{"compound": "ZnSnN2", "space_group": "R3m", "method": "LDA", "volume [Å³/atom]": 13}
{"compound": "La2Os2Co", "space_group": "Cmce", "method": "PBE", "volume [Å³/atom]": 22}
{"compound": "ordered In0.5Ga0.5P", "space_group": "P3m1", "system": "under biaxial strain of +2.4% in the (0001) plane", "method": "GFN1-xTB (tight binding)", "volume [Å³/atom]": 25}
{"compound": "Na4Li2FeO4", "space_group": "P42/nmc", "method": "PBE+U", "volume [Å³/atom]": 12}
{"compound": "TaMoS4", "space_group": "P-6m2", "system": "under biaxial strain of -1.2% in the (0001) plane", "method": "PBE+D3(BJ)", "volume [Å³/atom]": 18}
{"compound": "rock-salt cadmium sulfide", "space_group": "Fm-3m", "method": "PBEsol", "volume [Å³/atom]": 20, "experiment": "CdS (F-43m): volume 24.81 Å³/atom (diffraction)"}
{"compound": "ScCu2InS4", "space_group": "I-4", "method": "PBEsol", "volume [Å³/atom]": 21}
{"compound": "TiSn2O6", "space_group": "C2", "method": "r2SCAN", "volume [Å³/atom]": 13}